Computed values

titanium mononitride, neutral interstitial N, 32 atoms/cell; DFT-PBEsol; D(E) averaged from about 0.4 eV below to about 0.4 eV above EF: 0.376 states/eV per atom
MoNbO10VW in Pmm2, no. 25; DFT-PBEsol; D(E) averaged from about 0.4 eV below to about 0.4 eV above EF: 0.270 states/eV per atom; electron spin polarization in an energy window around EF: -3.31 %; maximum atom-resolved spin moment: 0.647 μ_B; mixing energy relative to WV2MoO10 and WNb2MoO10 in the P-4 structure: 3.125 meV/atom
Ni in Fm-3m, (111) surface, 4.0 Å film; DFT-r2SCAN; calculated E_gap: 0.00 eV; vs experiment: bulk Ni (Fm-3m): band gap = 0 eV (a metal, no gap)
AsPSnZn (010) in Cc, no. 9, 12.2-Å-thick slab; DFT (LDA) (remark: doubtful: it includes the strain energy of another functional's geometry); surface energy σ: 0.80 J/m^2
AlMg (10-10) in R-3m, no. 166, 6.2-Å-thick slab; PBE+D3(BJ) (remark: doubtful: it includes the strain energy of another functional's geometry); surface energy σ: 1.02 J/m^2
sodium yttrium sulfide (11-20) in R-3m, no. 166, 8.0-Å-thick slab; optB88-vdW (remark: doubtful: it includes the strain energy of another functional's geometry); surface energy σ: 0.99 J/m^2
SSeW in Pm, no. 6, neutral vacancy on the Se sublattice (site 2 of 4), 24 atoms/cell; r2SCAN+D3(BJ); average outward movement of the atoms coordinating the defect site: -0.060 Å; displacement d_max of the most displaced host atom: 0.076 Å
GeO8Si3 (001) in Immm, no. 71, 9.2-Å-thick slab; DFT-PBE; valence band maximum below the vacuum level: 7.48 eV
trilithium tantalate in Pmn21, no. 31, neutral interstitial Ta, 32-atom supercell, elemental reference states; DFT-r2SCAN (remark: doubtful: it includes the strain energy of another functional's geometry); defect formation energy: 5.98 eV
monoclinic zirconium oxide (010) in P21/c, no. 14, 10.5-Å-thick slab; optB88-vdW; calculated lowest direct band-gap energy E_dir: 1.820 eV; vs experiment: bulk ZrO2 (monoclinic, P21/c): smallest direct gap = 5.3 eV (electron energy loss spectroscopy)
AuBr3Cs perovskite in I4/mmm, no. 139; DFT-r2SCAN; calculated E_gap: 0.71 eV; vs experiment: band gap = 1.6 eV
AlC2CdTi4 (11-20) in P-6m2, no. 187, 4.6-Å-thick slab; DFT-PBEsol; electron work function: 3.71 eV